How well do first-principles methods describe Cu(H2PO2)2 (Pbca)?

Volume
- calculated, r²SCAN+rVV10: 10.27 Å³/atom
- expt.: 10.83 Å³/atom (270 K, diffraction)
- expt.: 10.69 Å³/atom (100 K, diffraction)